DFT results

Compound, Symmetry, experimental value, Theory, Average volume per atom [A^3/atom]
CsCl-type CoSi, Pm-3m, -, DFT (PBEsol), 10.4
Cu3Al, Pmmn, -, EAM (force field), 11.7
trigonal Te, -, volume 33.94 Å³/atom (diffraction), DFT (PBEsol), 31.7
Al2PAs, R3m, -, PBE+D3(BJ), 21.5